{"formula": "SnWO₅", "sg": "I4mm, #107", "xc": "PW91", "remark": "doubtful: it includes the strain energy of another functional's geometry", "formation energy from the elements [eV/atom]": -1.80}
{"formula": "Ge₂Bi₂Te₅", "sg": "Cm, #8", "case": "(001) in-plane biaxial strain of -2.4%, no out-of-plane cell relaxation", "xc": "HSE06@PBE", "remark": "doubtful: the k-points may have missed a band edge, or a crossing of bands", "computed smallest direct gap [eV]": 0.469}
{"formula": "CdP2O6", "sg": "C2/m", "xc": "PBEsol", "average distance from the P site to its 4 nearest neighbors [Å]": 1.690}
{"formula": "BST50", "sg": "Fm-3m, #225", "case": "biaxial ε_∥ = +1%, (111) plane", "xc": "PBE", "strain energy per atom [meV atom⁻¹]": 2.560, "⟨σ_∥⟩ (tension positive) [GPa]": 3.461}
{"formula": "BC8 tin", "case": "pressure: 2.5 GPa", "xc": "PBE", "a-axis lattice constant [Å]": 7.942, "crystallographic density D_x [g/cm³]": 6.297, "mean NN distance [Å]": 2.847, "average distance from the Sn site to its 4 nearest neighbors [Å]": 2.851, "measured": "Sn (white (β), I41/amd) at ambient pressure: density 7.28 g/cm³ (298 K)"}
{"formula": "HfNiGeSi", "sg": "Pm, #6", "case": "in the TiNiGeSi lattice", "xc": "PBE", "mean density of states in a window of roughly ±0.2 eV centred on E_F [states/eV per atom]": 0.498}
{"formula": "Co₂AgAl", "sg": "P-6m2, #187", "xc": "MACE-MPA-0 (machine-learned potential)", "remark": "without LO-TO splitting", "highest-frequency Γ mode without LO–TO splitting [cm^-1]": 286}
{"formula": "molybdenum diselenide", "case": "ultrathin sheet, under an in-plane biaxial strain of -2%", "xc": "HSE06@PBE", "conduction band minimum below the vacuum level [eV]": 3.35}
{"formula": "WZrSe₃Te", "sg": "P3m1, #156", "xc": "rev-vdW-DF2", "crystallographic density D_x [g/cm³]": 7.404, "mean NN distance [Å]": 2.660, "a-axis lattice constant [Å]": 3.550, "unit-cell parameter c [Å]": 13.14, "average distance from the Zr site to its 6 nearest neighbors [Å]": 2.682}
{"formula": "MgPbSSe", "sg": "R3m, #160", "xc": "PBE", "atomic volume [Å³ per atom]": 23.9}
{"formula": "BaCaAsI", "sg": "Pmm2", "xc": "PBE", "atomic volume [Å³ per atom]": 48.7}
{"formula": "InNi₂Sb", "sg": "P-6m2, #187", "xc": "PBE", "product of resistivity and electron mean free path in the ab plane [10⁻¹⁶ Ω m²]": 7.418, "c-axis resistivity–mean free path product [10⁻¹⁶ Ω m²]": 20.66}
{"formula": "Mn2BiCl", "sg": "P3m1", "xc": "PBE", "net spin moment [μB per atom]": 0.00}
{"formula": "PtAsF", "case": "ultrathin sheet, +1.5% in-plane uniaxial strain perpendicular to the shortest lattice vector", "xc": "LDA", "min. optical phonon freq. at Γ (imag. as negative) [cm^-1]": 184.5}
{"formula": "Hf₂ZrWC₄", "sg": "C2/m, #12", "case": "biaxial ε_∥ = -1.5%, (100) plane", "xc": "LDA", "computed electronic band gap [eV]": 0.00}
{"formula": "MgNi₂O₃", "sg": "P-3m1, #164", "xc": "rigid-ion Morse (force field)", "second-order elastic constant C44 [GPa]": 109.0, "Voigt-Reuss-Hill Poisson ratio ν_VRH": 0.250, "longitudinal wave speed c_L in a polycrystal [km s⁻¹]": 7.669, "transverse elastic wave velocity in the polycrystal [km s⁻¹]": 4.427, "Debye temperature Θ_D from the average sound velocity [K]": 695.7}
{"formula": "Ti2Sn3O10", "sg": "Cmmm", "xc": "PBE", "longitudinal wave speed c_L in a polycrystal [km s⁻¹]": 7.369, "transverse elastic wave velocity in the polycrystal [km s⁻¹]": 4.037, "Debye temperature Θ_D from the average sound velocity [K]": 588.5}
{"formula": "MgCd₃Zn₃O₇", "sg": "Cm, #8", "case": "-0.8% uniaxial strain parallel to [001]", "xc": "PBE", "orientationally averaged effective hole mass (harmonic average) [m0]": 0.273, "strain energy per atom [meV atom⁻¹]": 0.391, "tension-positive uniaxial stress [GPa]": -0.995}
{"formula": "WMoO₆", "sg": "Amm2, #38", "case": "biaxial ε_∥ = -2%, (001) plane", "xc": "CHGNet 0.3.0 (machine-learned potential)", "atomic volume [Å³ per atom]": 14.3}
{"formula": "CdO", "sg": "F-43m", "xc": "MACE-MPA-0+D3(BJ) (machine-learned potential)", "atomic volume [Å³ per atom]": 16.7, "measured": "CdO (Fm-3m): volume 12.95 Å³/atom (diffraction)"}
{"formula": "HfSiO4", "sg": "P-6m2", "case": "-4.5% biaxial strain in the (0001) plane", "xc": "r2SCAN+rVV10", "computed electronic band gap [eV]": 4.72, "measured": "unstrained HfSiO4 (amorphous): band gap 6.0 eV"}
{"formula": "Ge₃Si₃N₈", "sg": "Pm, #6", "xc": "LDA", "formation energy from the elements [eV/atom]": -0.84}
{"formula": "MgZn₂O₃", "sg": "Imm2, #44", "case": "pressure: 20 GPa", "xc": "r2SCAN", "a-axis lattice constant [Å]": 3.132, "lattice parameter b [Å]": 9.343, "unit-cell parameter c [Å]": 4.345, "crystallographic density D_x [g/cm³]": 5.305, "mean NN distance [Å]": 1.893, "shortest center-to-vertex distance in the O coordination polyhedron [Å]": 1.882}
{"formula": "Ag₄In", "sg": "P-6m2, #187", "xc": "r2SCAN+rVV10", "mean density of states in a window of roughly ±0.2 eV centred on E_F [states/eV per atom]": 0.239}